Computed values

Formula & Space group & Case & Method & Remark & Result & measured \\
\hline
cubic RaTe & #225 & (0 0 1) surface, thickness t = 10.7 Å & DFT-r2SCAN & - & computed E$_{g}$ 2.26 eV & - \\
rhombohedral Cu$_{7}$Al$_{6}$ & #166 & (10$\bar{1}$1) surface, thickness t = 8.3 Å & DFT-PBEsol & - & surface energy 1.41 J m⁻² & - \\
orthorhombic ordered Sc$_{0.2}$Al$_{0.8}$N & #71 & - & DFT-HSE06 & - & computed E$_{g}$ 3.08 eV & Sc0.2Al0.8N (wurtzite, P63mc): band gap 5.4 eV (film, optical absorption) \\
HfFePdAl & I-4m2 & - & MS1 & - & mean density of states in a window of roughly ±0.4 eV centred on E$_{F}$ 0.422 states/eV per atom; maximum site-projected spin moment 1.392 Bohr magnetons & - \\
tetragonal CoNi$_{8}$ & #139 & Cu$_{\mathrm{Ni}}$ defect (next to 1 Co and 11 Ni), 1 in every 24 substituted & DFT-r2SCAN & - & a-axis lattice constant 7.382 Å; lattice constant c 3.494 Å; average distance from the dopant site to its 12 nearest neighbors 2.480 Å; change in average atomic volume 0.325 % & - \\
KCNS & Pbcm & (010) surface, 6.6 Å film & PET-OMat-S (machine-learned potential) & - & surface energy 0.12 J m⁻² & - \\
CsCNSe & Pnma & (100) surface, 4.0 Å film & DFT-PBEsol & - & E$_{vac}$ − E$_{VBM}$ 5.68 eV & - \\
MgAgP & F-43m & (110) surface, 4.3 Å film & PET-OMat-S (machine-learned potential) & - & surface energy 0.58 J m⁻² & - \\
monoclinic BiAlTe$_{3}$ & #11 & (0 1 0) surface, thickness t = 12.4 Å & DFT-r2SCAN & - & electron affinity χ 4.13 eV & - \\
hexagonal MgTi$_{4}$InC$_{2}$ & #187 & - & BEEF-vdW & - & mean density of states in a window of roughly ±0.4 eV centred on E$_{F}$ 0.622 states/eV per atom & - \\
Ta3NbN4 & Imm2 & - & DFT-PBEsol & - & formation energy from the elements -1.37 eV per atom & - \\
rhombohedral KPF$_{6}$ & #148 & (11$\bar{2}$0) surface, thickness t = 3.7 Å & GAM & - & E$_{vac}$ − E$_{VBM}$ 8.94 eV & - \\
orthorhombic SrYAgSTe$_{2}$ & #63 & Ag$_{\mathrm{Y}}^{0}$ defect, 36-atom host supercell, chemical potentials taken from the elemental phases & OFR2 & doubtful: it includes the strain energy of another functional's geometry & formation enthalpy 5.47 eV & - \\
sudovikovite (PtSe$_{2}$) & - & Te$_{\mathrm{Pt}}$ defect, 1 in every 9 substituted & HSE06+D3(BJ) & doubtful: it includes the strain energy of another functional's geometry & substitutional energy 2.09 eV & - \\
Pd3Nb6S16Br2 & P1 & middle pair & r2SCAN+D3(BJ) & - & mean density of states in a window of roughly ±0.4 eV centred on E$_{F}$ 0.214 states/eV per atom & - \\
hexagonal Sc$_{2}$SnN & #194 & - & DFT-r2SCAN & - & average volume per atom 16.9 Å³ per atom & - \\